Calculated properties

With DFT-PBE, we obtain for Nb2TaSb3 (Cm) a calculated density of 9.449 g/cm3, a mean nearest-neighbour (NN) spacing of 2.804 angstrom, a lattice parameter a of 12.82 angstrom, a b of 3.724 angstrom, a c-axis lattice parameter of 11.27 angstrom and a conventional unit-cell parameter β of 107.1 °. Calculations on KScZr2O6 (P4/mmm) with DFT-PBE yield a calculated density of 4.368 g/cm3, a mean nearest-neighbour (NN) spacing of 2.200 angstrom, a lattice parameter a of 4.084 angstrom, a c-axis lattice parameter of 8.262 angstrom and a mean distance between the scandium site and the 12 closest atoms of 2.718 angstrom. With DFT-PBEsol, we obtain for Ni4Co2PtMn (Pmm2) a calculated density of 11.18 g/cm3, a mean nearest-neighbour (NN) spacing of 2.478 angstrom, a lattice parameter a of 3.530 angstrom, a b of 3.549 angstrom, a c-axis lattice parameter of 7.145 angstrom and a mean distance between the platinum site and the 12 closest atoms of 2.535 angstrom. With DFT (r2SCAN), we obtain for Hf2N2O (C2/c) a calculated density of 10.77 g/cm3 and a mean nearest-neighbour (NN) spacing of 2.077 angstrom. Calculations on cuprite Cu2O (biaxially strained by +1.6% in the (110) plane) with DFT-PBE yield a calculated density of 5.921 g/cm3, a mean nearest-neighbour (NN) spacing of 1.868 angstrom, a shortest Cu–neighbor distance in the first coordination shell of 1.867 angstrom, a distance from copper to the furthest atom in its first coordination sphere of 1.872 angstrom and a lattice strain perpendicular to the (110) planes of -2.792 %. Measurements on unstrained Cu2O (cuprite, Pn-3m) find a density of 6.14 g/cm³ (298 K, specific gravity). With DFT-PBE, we obtain for BiLiO2 (R-3m) a calculated density of 7.471 g/cm3, a mean nearest-neighbour (NN) spacing of 2.388 angstrom, a lattice parameter a of 3.468 angstrom, a c-axis lattice parameter of 15.87 angstrom and a mean distance between the lithium site and the 6 closest atoms of 2.376 angstrom. With PBE+D3(BJ), we obtain for MoVSe4 (P-6m2) a calculated density of 6.575 g/cm3, a mean nearest-neighbour (NN) spacing of 2.503 angstrom, a lattice parameter a of 3.285 angstrom, a c-axis lattice parameter of 12.51 angstrom and a mean distance between the vanadium site and the 6 closest atoms of 2.478 angstrom. Calculations on W6C5 (C2/m) with DFT (r2SCAN) yield a calculated density of 15.99 g/cm3, a mean nearest-neighbour (NN) spacing of 2.149 angstrom, a lattice parameter a of 5.292 angstrom, a b of 9.180 angstrom, a c-axis lattice parameter of 5.271 angstrom and a conventional unit-cell parameter β of 109.4 °. Calculations on ReTaS4 (P-6m2) with PBE+D3(BJ) yield a calculated density of 7.678 g/cm3, a mean nearest-neighbour (NN) spacing of 2.425 angstrom, a lattice parameter a of 3.260 angstrom, a c-axis lattice parameter of 11.64 angstrom and a mean distance between the rhenium site and the 6 closest atoms of 2.393 angstrom. With DFT-PBEsol, we obtain for TlLuSe2 (R-3m) a calculated density of 8.330 g/cm3, a mean nearest-neighbour (NN) spacing of 2.908 angstrom, a lattice parameter a of 4.025 angstrom, a c-axis lattice parameter of 22.91 angstrom and a mean distance between the lutetium site and the 6 closest atoms of 2.798 angstrom. As measured, TlLuSe2 (R-3m) has a = 4.066, c = 23.177 Å (powder XRD). Calculations on In3SbAs2 (P3m1) with DFT-PBE (remark: doubtful) yield a calculated density of 5.397 g/cm3. With DFT-PBEsol, we obtain for FeO (Fm-3m) a calculated density of 6.222 g/cm3, a mean nearest-neighbour (NN) spacing of 2.124 angstrom, a lattice parameter a of 4.249 angstrom and a mean distance between the iron site and the 6 closest atoms of 2.124 angstrom. In the lab, it shows a density of 5.74 g/cm³ and a = 4.3 Å (rock-salt (wustite), iron-deficient, approximate). Calculations on GeS2 (Pa-3) with PBE+D3(BJ) yield a calculated density of 4.283 g/cm3, a mean nearest-neighbour (NN) spacing of 2.441 angstrom, a lattice parameter a of 5.964 angstrom and a shortest interatomic distance involving Ge of 2.441 angstrom. Experiment gives GeS2 (orthorhombic, Fdd2) a density of 3.01 g/cm³ (298 K). With DFT-PBE, we obtain for cubic PbCsBr3 (-2.4% uniaxial deformation along [110]) a calculated density of 4.469 g/cm3, a mean nearest-neighbour (NN) spacing of 3.227 angstrom, a shortest Br–neighbor distance in the first coordination shell of 2.994 angstrom, a distance from bromine to the furthest atom in its first coordination sphere of 3.007 angstrom and a mean lateral strain ε_lat of 0.903 %. Measurements on unstrained PbCsBr3 (orthorhombic, Pnma) find a density of 4.87 g/cm³ (300 K). With PBE+D3(BJ), we obtain for PbMgO2 (P4mm) a calculated density of 6.522 g/cm3, a mean nearest-neighbour (NN) spacing of 2.105 angstrom, a lattice parameter a of 3.998 angstrom, a c-axis lattice parameter of 4.198 angstrom and a mean distance between the lead site and the 4 closest atoms of 2.351 angstrom. With DFT (r2SCAN), we obtain for GeHfO4 (P63mc) a calculated density of 3.464 g/cm3, a mean nearest-neighbour (NN) spacing of 1.765 angstrom, a lattice parameter a of 5.981 angstrom, a c-axis lattice parameter of 9.750 angstrom and a mean distance between the hafnium site and the 4 closest atoms of 1.928 angstrom.